Hf4Ta4Se3S [I4mm] by HSE06+D3(BJ) → formation energy -1.0 eV/atom
V₂AlC [No. 160] by SCAN → formation energy -0.6 eV/atom; vs lab value: V2AlC (P63/mmc): formation enthalpy = -188 kJ/mol (give or take 0.037, at 298 K, from a reaction's equilibrium temperature)
CdHg₄Se₂STe₂ [No. 8] by optB88-vdW (remark: doubtful: it includes the strain energy of another functional's geometry) → formation energy -0.2 eV/atom
ScAl₃Ga₂N₆ [No. 156] by MACE-MPA-0+D3(BJ) (machine-learned potential) → formation energy -1.2 eV/atom
CaLaYAg [No. 99] by optPBE-vdW → formation energy -0.2 eV/atom
Sc2LaAl9 [R-3m] by r2SCAN meta-GGA → formation energy -0.4 eV/atom
Sr8RuPt3 [Pm-3m] by TM → formation energy -0.2 eV/atom
Rh₄IrPtCu₆ [No. 8] by optB88-vdW (remark: doubtful: it includes the strain energy of another functional's geometry) → formation energy 0.1 eV/atom
CdHgZn₂Se₄ [No. 111] by vdW-DF-cx → formation energy -0.5 eV/atom
Cd₅SSe₄ [No. 160] by LAK (remark: doubtful: it includes the strain energy of another functional's geometry) → formation energy -0.8 eV/atom
HgCd₂S₂Te [No. 156] by SG4 → formation energy -0.3 eV/atom
Sn₂Pt₂S₆TeSe [No. 8] by DFT (PBEsol) (remark: doubtful: it includes the strain energy of another functional's geometry) → formation energy -0.4 eV/atom
NbSn₂ [No. 140] by OFR2 → formation energy -0.1 eV/atom
Y₃AlHf₂N₄ [No. 8] by r2SCAN+D3(BJ) → formation energy -1.4 eV/atom
AgCuCdGeS4 [I-4] by r2SCAN meta-GGA → formation energy -0.5 eV/atom
scheelite LuNbO₄ [No. 88] by DFT (PBEsol) → formation energy -3.2 eV/atom
Ba3IrO6 [C2/m] by HSE06 hybrid DFT (remark: not the ground state) → formation energy -2.0 eV/atom
Sr₂AsPS₆ [No. 146] by HSE06+D3(BJ) → formation energy -1.2 eV/atom
HfW [No. 227] by r2SCAN+SOC → formation energy 0.2 eV/atom
Li₂AgAs [No. 194] by DFT-LDA → formation energy -0.5 eV/atom
HfTa₂Pt₂S₁₀ [No. 12] by r2SCAN meta-GGA (remark: doubtful: it includes the strain energy of another functional's geometry) → formation energy -1.0 eV/atom
ScPdAs [No. 62] by r2SCAN meta-GGA → formation energy -1.2 eV/atom
MgCdPbSiPAs3 [P1] by SevenNet-0 (machine-learned potential) → formation energy -0.1 eV/atom
B₄N₃P [No. 8] by vdW-DF-C09 (remark: doubtful: it includes the strain energy of another functional's geometry) → formation energy -0.9 eV/atom